First-principles data

## tetragonal NbVSi in P4/nmm
SCAN results
volume per atom: 15 A^3/atom

## Ca3PbS4 in P4/mmm, at 8 GPa
PET-OMAD-S (machine-learned potential) results
volume per atom: 21 A^3/atom

## CrFeB8 in P2/m
r2SCAN meta-GGA results
volume per atom: 7 A^3/atom

## NaIn3P2Se2 in P-4m2
PET-OMAD-S (machine-learned potential) results
volume per atom: 28 A^3/atom

## tetragonal Ag2HgSiO4 in I-42m
SevenNet-0 (machine-learned potential) results
volume per atom: 15 A^3/atom

## trigonal MgCd4ZnSe6 in P3m1
PET-MAD-S 1.6 (machine-learned potential) results
volume per atom: 27 A^3/atom

## NiZnSi in P42/mmc
DFT-LDA results
volume per atom: 13 A^3/atom

## orthorhombic BaCu2 in Cmmm
r2SCAN meta-GGA results
volume per atom: 25 A^3/atom

## Ga3AlP2As2 in Cmm2
DFT-LDA results
volume per atom: 21 A^3/atom

## hexagonal SrPdP in P-6m2
LAK results
volume per atom: 23 A^3/atom

## tetragonal CdCuTeF in P4/nmm
DFT-LDA results
volume per atom: 17 A^3/atom

## tetragonal WPd2 in I4/mmm
PET-OMAD-S (machine-learned potential) results
volume per atom: 15 A^3/atom

## hexagonal Zn3InAl in P6_3mc
PET-OMat-S (machine-learned potential) results
volume per atom: 18 A^3/atom

## monoclinic Na2H2S in C2/c
PET-MAD-S 1.6 (machine-learned potential) results
volume per atom: 15 A^3/atom

## cubic TiO2 in Fd-3m
r2SCAN+rVV10 results
volume per atom: 12 A^3/atom
expt.: TiO2 (P42/mnm): volume 10.40 Å³/atom (diffraction)

## rhombohedral Y2VPt3 in R-3m
HSE12s results
volume per atom: 19 A^3/atom